Calculated properties

Crystal & Symmetry & System & Functional & Remark & Ionization energy [eV] & experiment \\
\hline
Cd2SnO4 & Pbam & (010) surface, 14.9 Å film & PBE & - & 5.80 & - \\
orthorhombic sodium bismuth sulfide(010) surface & Fdd2, #43 & 8.8 Å film & PBE & - & 5.02 & - \\
orthorhombic ordered Sn₀.₅Ge₀.₅N(010) surface & Ima2, #46 & 11.5 Å film & SCAN & - & 4.62 & - \\
ordered BiSbSe₀.₅S₀.₅Te₂ & - & two-dimensional structure & HSE06@PBE & - & 5.43 & - \\
monoclinic NbSnS₃Se & Cm, #8 & two-dimensional structure, 1 layer & rVV10 & - & 5.75 & - \\
trigonal Na₂LiGa₃S₃Se₃(101̄0) surface & P31m, #157 & 5.6 Å film & HSE06@PBE & doubtful: the cells may differ in a second way, such as a distortion that only some of them made, so their differences needn't come from the stated change & 6.08 & - \\
trigonal SnSi₅(112̄0) surface & P3m1, #156 & 8.0 Å film, hydrogen-capped & PBE & - & 4.72 & - \\
rhombohedral Pb₃CdS₄(112̄0) surface & R3̄m, #166 & 6.2 Å film & PBE & - & 4.78 & - \\
orthorhombic In₃PAs₂(110) surface & C222₁, #20 & 11.4 Å film & TPSS & - & 4.92 & - \\
monoclinic ordered Sn₀.₅Ge₀.₅Se₂ & P2/m, #10 & two-dimensional structure, 1 layer & optB88-vdW & - & 5.95 & - \\
tetragonal zirconia(100) surface & P4₂/nmc, #137 & 9.0 Å film & PBE & - & 5.08 & - \\
HfTiO4 & I-4m2 & (100) surface, 7.8 Å film & HSE03 & - & 7.71 & - \\
AlCl3 & C2/m & sheet, 1 layer & r2SCAN+D4 & - & 8.29 & - \\
hexagonal sodium bismuthide(0001) surface & P6₃/mmc, #194 & 14.4 Å film & LDA & - & 3.01 & - \\
BiInSe3 & - & sheet, under -0.8% of biaxial strain in its plane & r²SCAN & doubtful & 6.43 & - \\
tetragonal MgPbO₂ & P4mm, #99 & two-dimensional structure, 4 layers & PBE+D3(BJ) & doubtful & 4.27 & - \\
orthorhombic ordered Cd₀.₅Hg₀.₅Te(100) surface & Pmn2₁, #31 & 9.2 Å film & HSEsol & - & 5.76 & - \\
GeSc2Te4 & I-4m2 & (100) surface, 5.8 Å film & HSE06 & - & 5.19 & - \\
orthorhombic antimony selenide & Pnma, #62 & two-dimensional structure, 2 layers & HSE06@PBE & - & 5.23 & Sb2Se3 (orthorhombic, Pbnm setting, Pnma): ionisation energy 5.13 eV ((100) face, XPS valence band edge and secondary electron cut-off) \\
CuPt-ordered GaP₀.₅As₀.₅(112̄0) surface & R3m, #160 & 8.0 Å film & HSE06@PBE & - & 5.36 & - \\
orthorhombic ordered Mg₀.₅Zn₀.₅Te(100) surface & Pmn2₁, #31 & 8.9 Å film & PW91 & - & 5.60 & - \\
monoclinic WMo₂S₃Se₃ & Cm, #8 & two-dimensional structure, 2 layers & LDA & doubtful & 5.14 & - \\
LiAlO2 & P41212 & (001) surface, 7.8 Å film & PBEsol & - & 6.34 & - \\
hexagonal zinc metatitanate(0001) surface & - & 4.7 Å film & PBE & - & 6.00 & - \\